First-principles data

We ran r2SCAN on trigonal RuPt<sub>8</sub> (No. 162) and found that its largest site-resolved magnetic moment is 1.94 μ_B, its saturation magnetisation μ_0M_s is 0.41 T, its magnitude of the spin polarisation P at the Fermi energy is 3 % and its energy gain of the FM state over the most stable alternative spin configuration is 6 meV per magnetic atom.
When triclinic Li<sub>16</sub>Ni<sub>4</sub>CrO<sub>4</sub>(PO<sub>4</sub>)<sub>7</sub> (No. 1) is calculated with r²SCAN+U (remark: the magnetic order is undecided), the largest site-resolved magnetic moment is 1.69 μ_B, the saturation magnetisation μ_0M_s is 0.05 T and the energy gain of the FM state over the most stable alternative spin configuration is -14 meV per magnetic atom.
We ran r²SCAN+U on orthorhombic MnSb<sub>2</sub>O<sub>4</sub> (No. 60) and found that its largest site-resolved magnetic moment is 4.11 μ_B, its saturation magnetisation μ_0M_s is 0.00 T and its energy gain of the FM state over the most stable alternative spin configuration is -40.7 meV per magnetic atom. Experimentally, MnSb2O4 (P42/mbc) has an ordered moment of 4.52 μB (for Mn, neutron powder diffraction).
We ran r²SCAN+rVV10 on triclinic NiMn<sub>3</sub>O<sub>8</sub>·4H<sub>2</sub>O (No. 2) and found that its largest site-resolved magnetic moment is 2.49 μ_B, its saturation magnetisation μ_0M_s is 0.00 T and its energy gain of the FM state over the most stable alternative spin configuration is -15 meV per magnetic atom.
We ran r2SCAN on LaCoO3 (P21/m) and found that its largest site-resolved magnetic moment is 0.98 μ_B and its saturation magnetisation μ_0M_s is 0.00 T. In the lab, LaCoO3 (phase not stated) shows a saturation moment per atom of 0.14 μB (epitaxial film under tensile strain).
When orthorhombic K<sub>2</sub>CuNiO<sub>4</sub> (No. 31) is calculated with r²SCAN+U, the largest site-resolved magnetic moment is 0.87 μ_B, the saturation magnetisation μ_0M_s is 0.00 T and the energy gain of the FM state over the most stable alternative spin configuration is -1 meV per magnetic atom.
We ran PBEsol on V17S32 (C2/m) (remark: the magnetic order is undecided) and found that its largest site-resolved magnetic moment is 1.15 μ_B, its saturation magnetisation μ_0M_s is 0.02 T, its magnitude of the spin polarisation P at the Fermi energy is 6 % and its energy gain of the FM state over the most stable alternative spin configuration is -4 meV per magnetic atom.
When rhombohedral europium(II) metaborate (No. 148) is calculated with r2SCAN (remark: the magnetic order is undecided), the largest site-resolved magnetic moment is 6.82 μ_B, the saturation magnetisation μ_0M_s is 0.95 T and the energy gain of the FM state over the most stable alternative spin configuration is 1 meV per magnetic atom.
When monoclinic Sr<sub>6</sub>MgFe<sub>2</sub>WO<sub>14</sub> (No. 5) is calculated with r²SCAN+U (remark: the magnetic order is undecided), the largest site-resolved magnetic moment is 3.68 μ_B, the saturation magnetisation μ_0M_s is 0.30 T and the energy gain of the FM state over the most stable alternative spin configuration is 0.0 meV per magnetic atom.
When trigonal Ti<sub>2</sub>VOs<sub>3</sub> (No. 164) is calculated with r2SCAN (remark: the magnetic order is undecided), the largest site-resolved magnetic moment is 0.25 μ_B, the saturation magnetisation μ_0M_s is 0.04 T, the magnitude of the spin polarisation P at the Fermi energy is 40 % and the energy gain of the FM state over the most stable alternative spin configuration is 1 meV per magnetic atom.
When triclinic GdHf<sub>6</sub>NbO<sub>16</sub> (No. 1) is calculated with r2SCAN (remark: the magnetic order is undecided), the largest site-resolved magnetic moment is 6.83 μ_B, the saturation magnetisation μ_0M_s is 0.30 T and the energy gain of the FM state over the most stable alternative spin configuration is 0.0 meV per magnetic atom.
When tetragonal tricobalt boride (No. 82) is calculated with r2SCAN, the largest site-resolved magnetic moment is 1.77 μ_B, the saturation magnetisation μ_0M_s is 1.43 T, the magnitude of the spin polarisation P at the Fermi energy is 61 % and the energy gain of the FM state over the most stable alternative spin configuration is 80 meV per magnetic atom. Measurements on Co3B (Pnma) find an ordered moment of 1.116 μB (for Co, saturation magnetization) and a net moment of 0.825 μB/atom (at a low temperature, on a bulk sample).
We ran r2SCAN on cubic MnRu<sub>3</sub>Ga<sub>4</sub> (No. 229) and found that its largest site-resolved magnetic moment is 3.56 μ_B, its saturation magnetisation μ_0M_s is 0.00 T, its magnitude of the spin polarisation P at the Fermi energy is 0.00 % and its energy gain of the FM state over the most stable alternative spin configuration is -234.1 meV per magnetic atom.
We ran r2SCAN on orthorhombic Co<sub>2</sub>MnSb (No. 63) and found that its largest site-resolved magnetic moment is 3.79 μ_B, its saturation magnetisation μ_0M_s is 1.39 T, its magnitude of the spin polarisation P at the Fermi energy is 50 % and its energy gain of the FM state over the most stable alternative spin configuration is 4 meV per magnetic atom.
When triclinic copper tungstate (No. 2) is calculated with HSE06, the largest site-resolved magnetic moment is 0.77 μ_B, the saturation magnetisation μ_0M_s is 0.00 T and the energy gain of the FM state over the most stable alternative spin configuration is -6 meV per magnetic atom. Measurements on it find an ordered moment of 0.67 μB (triclinic cuproscheelite, for Cu).
When Cr5O12 (Pbcn) is calculated with r²SCAN+U, the largest site-resolved magnetic moment is 2.33 μ_B, the saturation magnetisation μ_0M_s is 0.00 T and the energy gain of the FM state over the most stable alternative spin configuration is -12 meV per magnetic atom.